- Mo4SeTe7 (P3m1), (0001)-plane biaxial strain: +0.5%: rev-vdW-DF2 calculated Eg 0.4 eV
- CaPd (Pm-3m), on the lattice of CaHg: RPBE calculated Eg 0.0 eV
- Li2TaNbO6 (R3), (0001)-plane biaxial strain: +3%: HSE06@PBE calculated Eg 5.9 eV
- Mo4SSe7 (Pm), +1.5% biaxial strain in the (001) plane: r2SCAN calculated Eg 0.8 eV
- PbSn4S5 (I4/mmm): LDA (VWN) calculated Eg 0.0 eV
- TaSbO5 (P2/m), +2.4% biaxial strain in (001), no Poisson relaxation: AM05 calculated Eg 0.0 eV
- RuV3O8 (Cmmm): PBEsol calculated Eg 0.0 eV
- lithia (Li2O) (Fm-3m), (110)-plane biaxial strain: +1.2%: PBEsol calculated Eg 4.8 eV; vs experimental value: unstrained Li2O (Fm-3m): band gap 8.0 eV